Calculated properties

PBEsol run on CoNi2CuAl4 [No. 99] finished: density of states within about 0.4 eV of the Fermi level = 0.378 states/eV per atom, spin polarisation near the Fermi level = 4.38 %, largest spin moment on one atom = 0.450 μB
r²SCAN+D3(BJ) run on Sn2Pt3S2Se8 [No. 156], Br dopant on a S site (Br_S) (next to 3 Pt), 1 in 6 finished: density of states within about 0.4 eV of the Fermi level = 0.200 states/eV per atom
LDA run on Sc12In3Sn [No. 123] (remark: doubtful: the average over energy may be far from the value at the Fermi level itself, and can even change the other way) finished: density of states within about 0.4 eV of the Fermi level = 1.504 states/eV per atom
HISS run on Y3Ir2Pd [Cmmm] finished: bulk modulus = 126 GPa
SevenNet-l3i5 (machine-learned potential) run on Be2CuGaS4 [No. 121], Si dopant on a Ga site (Si_Ga), 1 in 4 finished: substitution energy = 0.8 eV
HSE06 run on Cu7Al6 [R-3m], Ag substituting for Cu (12-fold site), 1 in 28 (remark: doubtful) finished: density of states within about 0.4 eV of the Fermi level = 0.246 states/eV per atom
AM05 run on Cu4Zn5 [No. 139] finished: density of states within about 0.2 eV of the Fermi level = 0.211 states/eV per atom
r²SCAN run on Sr2Au3Bi [No. 69], neutral Au-site vacancy (V_Au) (site 2 of 2), 36-atom cell, from the pure elements finished: defect formation energy = 1.0 eV
PBEsol run on RhPdZnGa (110) [No. 99], 10.7 Å film finished: density of states within about 0.2 eV of the Fermi level = 0.317 states/eV per atom
vdW-DF2 run on ZrPt6Zn5 (010) [No. 65], 18.0 Å film finished: density of states within about 0.2 eV of the Fermi level = 0.424 states/eV per atom
r²SCAN run on ZrAu2Al [Fm-3m], (110) surface, 7.0 Å film finished: surface energy = 1.4 J/m2
rVV10 run on Pd2SeTeS2 [P1] finished: density = 5.923 g/cm³, mean distance to the nearest neighbour = 2.378 Å, lattice constant a = 5.867 Å, lattice constant b = 5.967 Å, lattice constant c = 7.746 Å, mean distance from S to its nearest neighbour = 2.257 Å
HSEsol run on MoCo5 [P-62m] finished: net moment = 1.4 μB/atom
HSE06 run on Sr10TeSSe8 [No. 65] finished: density = 4.439 g/cm³, mean distance to the nearest neighbour = 3.112 Å, lattice constant a = 6.300 Å, lattice constant b = 31.43 Å, lattice constant c = 6.300 Å, mean distance from S to its 6 nearest neighbours = 3.119 Å
HISS run on Ca2AgIn (110) [No. 225], 10.5 Å film (remark: doubtful: it includes the strain energy of another functional's geometry) finished: surface energy = 0.6 J/m2
r²SCAN+rVV10 run on MnCu2Ga [No. 123], neutral Cu on the Mn site (Cu_Mn), 32-atom cell finished: density of states within about 0.4 eV of the Fermi level = 0.345 states/eV per atom, spin polarisation near the Fermi level = -4.08 %, net spin moment of the cell = 3.421 μB, largest spin moment on one atom = 3.806 μB
SCAN+rVV10 run on Bi2In2Te3S3 [Pm] finished: energy of formation = -0.3 eV/atom
r²SCAN run on BaPdZn2 [No. 63], Co dopant on a Pd site (Co_Pd), 1 in 8 finished: lattice constant a = 4.217 Å, lattice constant b = 11.61 Å, lattice constant c = 7.571 Å, mean distance from the doped site to its 6 nearest neighbours = 2.480 Å, change in volume per atom = -1.077 %
PBEsol+DMFT run on La2Ni3AlGe4 [No. 115] finished: largest lasting moment of a d shell in the paramagnet = 0.057 μB, largest instantaneous moment of a d shell = 1.005 μB
HSE06 run on wolframite-type magnesium molybdate, Zn dopant on a Mo site (Zn_Mo), 1 in 4 (remark: doubtful: the cell isn't fully relaxed) finished: theoretical widest gap near the Fermi level = 2.236 eV, theoretical gap between filled and empty levels = 2.236 eV, net spin moment of the cell = 4 μB, largest spin moment on one atom = 0.875 μB; vs experiment: MgMoO4 (C2/m): optical gap = 4.97 eV (the energy at which the edge's Urbach tails converge, from 100 to 500 K, by optical absorption, on a single crystal)
MACE-MPA-0 (machine-learned potential) run on Ti5Ge3 [No. 69], neutral H interstitial defect (H_i), 32-atom cell, Ti-rich finished: defect formation energy = -1.1 eV
HSE06 run on NiS2 (nickel disulphide), 2D sheet finished: ionization energy = 6.3 eV
r²SCAN run on Fr2ScAgCl6 [Fm-3m] finished: volume = 29 Å³/atom
LDA run on double perovskite CaHe2ZrF6, neutral Zr-site vacancy (V_Zr), 40-atom cell (remark: doubtful: the cell's symmetry or starting geometry may have kept it from a lower structure) finished: largest spin moment on one atom = 0.583 μB